Computed values

compound  space group  system  method  remark  result  lab value
In6P3As2Sb  P-4m2  -3.6% uniaxial strain along [110]  PET-OMAD-S (machine-learned potential)  -  volume 27.5 Å³ per atom  -
Mo4SSe3Te4  Pm  -  rev-vdW-DF2  -  volume 22.7 Å³ per atom  -
monoclinic Ga2O3  -  +3% uniaxial strain along [010]  PBE  -  energy relative to the unstrained cell 6.845 meV/atom; uniaxial stress, positive in tension 6.698 GPa  -
Nb2Si3C5  R3m  +2% uniaxial strain along [0001]  PBEsol  -  lattice constant a 3.158 Å; lattice constant c 41.42 Å; density 4.596 g/cm³; mean distance to the nearest neighbour 1.945 Å; shortest distance from C to its first shell of neighbours 1.893 Å; longest distance from C to its first shell of neighbours 2.185 Å  -
SnSi7C8  R3m  -  PBE  -  volume 11.2 Å³ per atom  -
NbP  I41md  -  MACE-MPA-0 (machine-learned potential)  without LO-TO splitting  highest zone-center phonon 280 cm⁻¹  highest zone-centre phonon 389.2 cm⁻¹ (non-centrosymmetric body-centred tetragonal (NbAs type), single crystal, 300 K, polarized micro-Raman)
HfTiO4  Pmmm  -1% biaxial strain in the (001) plane  PBEsol  -  volume 11.3 Å³ per atom  -
ilmenite CdSnO3  -  -  MS2  -  electron effective mass 0.18 electron masses  -
In3ClBr2  P-6m2  -  PBEsol  without LO-TO splitting  highest zone-center phonon 146 cm⁻¹  -
CsSnI2Br  Imma  C2/m order  PBEsol  doubtful: the gap is so narrow that the bands may be crossed or inverted  calculated band gap 0.10 eV  CsSnI2Br (phase not stated): optical gap 1.37 eV (Tauc plot)
ZrO2  P4_2/nmc  +3% uniaxial strain along [110]  PBE  -  calculated band gap 3.77 eV  unstrained ZrO2 (tetragonal, P42/nmc): band gap 5.8 eV
RuCo  Pm  -0.75% biaxial strain in the (001) plane  PBEsol  -  longest distance from Ru to its first shell of neighbours 2.622 Å; strain normal to the (001) plane 0.372 %  -
BiSbSeTe2  -  isolated sheet  PW91  -  electron affinity 4.31 eV  -
Pd5AuSn2  Amm2  at 4 GPa  PBE  -  density of states within about 0.2 eV of the Fermi level 0.360 states/eV per atom  -
Co3Sn2S2  R-3m  -1% biaxial strain in the (11-20) plane  PBEsol  -  magnetic moment 0.13 μB per atom  unstrained Co3Sn2S2 (R-3m): saturation moment per atom 0.1412 μB (single crystal, 50 K, saturation magnetisation from M-H loop)
B2 AuZn  Pm-3m  -3.6% biaxial strain in the (001) plane  PBEsol  doubtful  energy relative to the unstrained cell 4.658 meV/atom  -
HfMo2N3  P63/mmc  -  SevenNet-l3i5 (machine-learned potential)  -  elastic Debye temperature 446.2 K  -
TiCrRu2N4  P3m1  at 2.5 GPa  PBEsol  -  density of states within about 0.2 eV of the Fermi level 0.648 states/eV per atom  -
MnSbO3F  P21/c  -  PBE+U  -  magnetic moment 0.00 μB per atom  -
CdHgSe2  P4/mmm  -  PBE  -  density of states within about 0.2 eV of the Fermi level 0.341 states/eV per atom; mean Fermi velocity 5.483 10⁵ m/s  -
CaAl2Si2  P-3m1  -  PBEsol  -  volume 20.6 Å³ per atom  volume 21.11 Å³/atom (diffraction)
InAl3N4  P3m1  -1% biaxial strain in the (0001) plane  PET-MAD-S 1.6 (machine-learned potential)  -  energy relative to the unstrained cell 2.851 meV/atom; mean in-plane stress, positive in tension -3.978 GPa  -
NaTcO4  I4_1/a  at 3 GPa  PBEsol  -  electron effective mass 2.51 electron masses  -
Ba2Mn2Sb3Bi  I4mm  +1.5% biaxial strain in the (001) plane  PBE  -  lattice constant a 4.559 Å; lattice constant c 24.49 Å; density 6.256 g/cm³; mean distance to the nearest neighbour 3.092 Å; shortest distance from Sb to its first shell of neighbours 2.752 Å; longest distance from Sb to its first shell of neighbours 3.606 Å  -